Calculated properties

spinel cadmium chromium sulfide by DFT (PBE) → calculated energy band gap 0.51 eV [experiment: optical gap 1.6 eV (spinel, 298 K)]
lithium disilicate [C2/c, No. 15] by r2SCAN meta-GGA → calculated energy band gap 5.88 eV
Cu2Mn3Te4 [I-42m] by r2SCAN+rVV10 → calculated energy band gap 0.98 eV
NeBe3AlF9 [R32] by HSE06 hybrid DFT → calculated energy band gap 10.43 eV
RuSr2H4 [I4/mmm, No. 139] by r2SCAN meta-GGA → calculated energy band gap 0.00 eV
LaMnAsSe [Pmmn] by HSE06 hybrid DFT → calculated energy band gap 0.74 eV
CaKN [P4/nmm, No. 129] by r2SCAN meta-GGA → calculated energy band gap 1.21 eV
silver sodium nitrite [Cm, No. 8] by HSE06 hybrid DFT → calculated energy band gap 3.54 eV
Ni2CuO4 [Fd-3m, No. 227] by r2SCAN meta-GGA → calculated energy band gap 0.00 eV
SrAgO2 [C2/m, No. 12] by r2SCAN meta-GGA → calculated energy band gap 0.83 eV
AgNaRb2Se2 [P-6m2, No. 187] by HSE06 hybrid DFT → calculated energy band gap 1.55 eV
rubidium tetrachloroferrate(III) [Pnma, No. 62] by r2SCAN+U+rVV10 → calculated energy band gap 2.82 eV
BaCu2ZrSe4 [Pma2] by HSEsol → calculated energy band gap 1.98 eV
Pb4SrTe5 [I4/mmm, No. 139], start: r²SCAN by GW (G0W0 from r2SCAN) → calculated energy band gap 1.58 eV
Zn2CaN2 [P-3m1, No. 164] by evGW0 → calculated energy band gap 2.05 eV [experiment: band gap 1.9 eV (crystalline Zn2CaN2, powder, 300 K, optical absorption)]
LaKTe2 [R-3m, No. 166] by HSE06 hybrid DFT → calculated energy band gap 2.20 eV
GaZn2CuSe4 [I-4, No. 82] by r2SCAN meta-GGA → calculated energy band gap 0.93 eV
Lu2AuO2F3 [R-3m] by r2SCAN meta-GGA → calculated energy band gap 3.49 eV
OsAlCaO5 [C2/c, No. 15] by r2SCAN+rVV10 → calculated energy band gap 1.15 eV
TlSe-type thallium monosulfide by DD-r2SCANH with spin-orbit coupling → calculated energy band gap 1.36 eV [experiment: band gap 0.9 eV]
GaInCs2Br6 [Fm-3m, No. 225] by an optimally tuned hybrid with spin-orbit coupling → calculated energy band gap 2.13 eV
MnNiK2Te3 [Cm, No. 8] by HSE06 hybrid DFT → calculated energy band gap 1.14 eV
InNaBr2 [Cmcm, No. 63] by HSE06 hybrid DFT → calculated energy band gap 1.31 eV
thiogallate-type cadmium aluminum selenide by HSE06 hybrid DFT → calculated energy band gap 3.13 eV [experiment: band gap 3.07 eV (single crystal, 85 K, transmittance and reflectance)]
TiCs2S4 [C222_1, No. 20] by HSE06 hybrid DFT → calculated energy band gap 2.04 eV
PdCsH [Cmcm, No. 63] by r2SCAN meta-GGA → calculated energy band gap 1.38 eV
AuRbBr3 [C2/m, No. 12] by r2SCAN meta-GGA → calculated energy band gap 0.65 eV
rock-salt YAs [Fm-3m] by HSE06 hybrid DFT → calculated energy band gap 0.00 eV
Ba2SrCl6 [P-62m] by HSE06 hybrid DFT → calculated energy band gap 5.65 eV
KIr2Ga2 [I4/mmm] by r2SCAN meta-GGA → calculated energy band gap 0.00 eV
hexagonal Ag2O [P-3m1], no spin by r2SCAN meta-GGA → calculated energy band gap 0.00 eV [experiment: Ag2O (Pn-3m): band gap 1.2 eV (approximate value)]
TlTaN2 [R-3m] by HSE06+D3 → calculated energy band gap 0.54 eV